| Crystal | Space group | Case | Method | Result | experiment |
|---|---|---|---|---|---|
| Sn$_{3}$V$_{2}$O$_{8}$ | - | nanosheet, +3.6% biaxial strain in its plane | revPBE | hole effective mass m$_{h}$* harmonically averaged over directions 1.670 m_0; elastic strain energy 4.177 meV/atom; average in-plane stress (tensile positive) 0.696 N/m | - |
| W$_{2}$MoSi$_{6}$ | C222, No. 21 | +0.75% uniaxial strain along [100] | DFT (PBEsol) | a-axis length 4.614 Å; unit-cell edge length b 7.935 Å; lattice constant c 6.584 Å; crystal density 8.710 g/cc; mean nearest-neighbour distance 2.558 Å; minimum distance from Mo to its nearest neighbors 2.565 Å | - |
| TaVO$_{4}$ | Cmmm, No. 65 | spins ferromagnetic | DFT (PBE) | formation energy from the elements -2.58 eV per atom | - |
| cotunnite HfO$_{2}$ | - | +1% biaxial strain in the (010) plane | SCAN | calculated minimum direct band gap 3.687 eV | unstrained HfO2 (monoclinic, P21/c): smallest direct gap = 5.61 eV (powder, 300 K, diffuse reflectance) |
| Ga$_{2}$NP | R3m, No. 160 | - | DFT (PBE) | formation energy from the elements -0.18 eV per atom | - |
| CdF$_{2}$ | - | nanosheet, +3.2% uniaxial strain along a shortest lattice vector | DFT (PBEsol) | calculated minimum direct band gap 3.746 eV | - |
| AlV | P-6m2, No. 187 | - | MACE-MPA-0 (machine-learned potential) | formation energy from the elements -0.13 eV per atom | - |
| Sn$_{2}$GeSi$_{3}$N$_{8}$ | Pm, No. 6 | +3.6% biaxial strain in the (001) plane | DFT (PBEsol) | longest Sn bond length in the first coordination shell 2.063 Å; out-of-plane strain normal to (001) -2.967 % | - |